{"formula": "scandium rhodium telluride Sc6RhTe2", "sg": "P-62m", "measured": "volume = 22.00 Å³/atom (diffraction)", "xc": "GGA-PBEsol", "volume [Å³ per atom]": 21.3}